Simulation summary

[PET-OMAD-S (machine-learned potential)] W3Ge2Si4 [Fmm2]: G_VRH = 158.4 GPa, Hill-averaged Young's modulus = 378.0 GPa
[DFT (PBEsol)] GeSi2O6 [C2]: lattice parameter a = 8.643 Å, b lattice parameter = 4.912 Å, cell parameter along the c axis = 5.499 Å
[revPBE] TaN (tantalum(III) nitride), (10-10)-oriented film, about 8 Å thick, with Nb for the outermost Ta: WF = 3.5 eV
[DFT (r2SCAN)] LiBeIrCu [F-43m], (110) slab, 3.9 Å film: WF = 3.8 eV
[DFT (PBEsol)] MgSnAs2 [R3m]: average DOS within approximately ±0.4 eV of the Fermi level = 0.130 states/eV per atom
[SevenNet-0 (machine-learned potential)] rock salt gadolinium(III) nitride, (001) slab, 14.8 Å film: surface formation energy = 0.7 J/m²
[DFT (PBEsol)] Ta2NbN3 [R32] (remark: doubtful: it includes the strain energy of another functional's geometry): heat of formation = -1.4 eV atom⁻¹
[PBE+D3] Cd2HgSeTe2 [P3m1]: G_VRH = 12.03 GPa, Hill-averaged Young's modulus = 32.92 GPa, C11 = 61.55 GPa, C12 = 33.84 GPa, C13 = 29.43 GPa
[DFT (r2SCAN)] Li3NbS4 [P-43m], As replacing S (As_S), 6.25% As: M_tot per cell = 0.998 μB, maximum local spin moment = 0.329 μB
[PBE+D3(BJ)] SnSiO4 [Cmmm], (010) surface, 9.8 Å film (remark: doubtful: it includes the strain energy of another functional's geometry): surface formation energy = 1.6 J/m²
[PET-OMAD-S (machine-learned potential)] SnSi2CGe2 [Imm2], (010) slab, 5.8 Å film: surface formation energy = 1.1 J/m²
[DFT (PBEsol)] CsCl-type LiAg [Pm-3m]: cell volume per atom = 15 A^3/atom; vs measured: volume 15.90 Å³/atom (diffraction)
[DFT (PBE)] InScO3 [R3c], Pb replacing In (Pb_In), 1 in 8: M_tot per cell = 1 μB, maximum local spin moment = 0.146 μB
[DFT (PBE)] cuprite-type argentous oxide, (111) slab, 8.3 Å film: surface formation energy = 0.5 J/m²
[DFT (LDA)] orthorhombic copper germanium selenide, (010) slab, 11.9 Å film (remark: doubtful): average DOS within approximately ±0.2 eV of the Fermi level = 0.159 states/eV per atom
[SCAN] 1T-titanium(IV) selenide, two-dimensional structure, 4 layers: average DOS within approximately ±0.2 eV of the Fermi level = 0.229 states/eV per atom
[DFT (r2SCAN)] SnGe5Si2 [P3m1], Sb replacing Sn (Sb_Sn), 1 in 4: substitution energy E_sub = 0.5 eV
[rSCAN] Ge3N4 (trigermanium tetranitride) [I-43d], neutral N vacancy (V_N), 28-atom cell: calculated maximum gap around the Fermi energy = 0.990 eV, calculated ε(lowest unoccupied) − ε(highest occupied) = 0.000 eV
[DFT (PBEsol)] CoNiSi4 [C2/m], (001) surface, 19.3 Å film: WF = 5.1 eV
[DFT (LDA)] Ta3CN2 [Amm2], (010) slab, 13.8 Å film (remark: doubtful: it includes the strain energy of another functional's geometry): surface formation energy = 3.7 J/m²
[hybrid DFT (HSE06)] MgZnGeO4 [Imma]: calculated maximum gap around the Fermi energy = 3.987 eV, calculated ε(lowest unoccupied) − ε(highest occupied) = 3.987 eV
[PBE+D3(BJ)] BiSbSeTe2 [R3m]: bulk modulus B = 39 GPa
[rVV10] TiOCl (titanium(III) oxide chloride) [Pmmn], two-dimensional structure, 2 layers: cleavage energy Ecl = 0.3 J/m²
[PW91] Mg2Zn3S3Se2 [R3m], (11-20) slab, 5.9 Å film: ionisation energy = 6.0 eV
[DFT (PBEsol)] FeTi2S4 [C2/m], (001) surface, 5.1 Å film: mean NN distance = 2.243 Å, extent of the slab's atomic coordinates along the surface normal = 4.446 Å, minimum nearest-neighbour distance = 2.205 Å
[DFT (PBEsol)] Pb4SSe2Te [Pmmm]: lattice parameter a = 4.323 Å, b lattice parameter = 6.179 Å, cell parameter along the c axis = 8.671 Å, crystal density = 8.218 g/cc, mean NN distance = 3.017 Å, average bond length from Pb to its 6 closest atoms = 3.072 Å
[DFT (PBE)] bcc columbium, (110) slab, 13.8 Å film: average DOS within approximately ±0.2 eV of the Fermi level = 1.338 states/eV per atom
[DFT (r2SCAN)] matlockite-type SrFCl [P4/nmm], Te replacing Cl (Te_Cl), 1 in 8: M_tot per cell = 0.999 μB, maximum local spin moment = 0.432 μB
[rigid-ion Morse (force field)] Li4ZrTiSi2O10 [P4mm] (remark: doubtful: it relaxed to a cell whose proportions differ from the given one's by over 8%): cell volume per atom = 10 A^3/atom
[PET-OMat-S (machine-learned potential)] V3Al [Pm-3n], Pb replacing Al (Pb_Al), 1 in 8: substitution energy E_sub = 1.3 eV
[PET-MAD-S 1.6 (machine-learned potential)] ZnSiN2 (zinc silicon nitride) [R3m], (11-20) slab, 9.2 Å film: surface formation energy = 1.2 J/m²
[DFT (PBE)] rock-salt NaCl [Fm-3m], (001) surface, 11.2 Å film: EA = 1.8 eV; vs measured: NaCl (Fm-3m): electron affinity 0.5 eV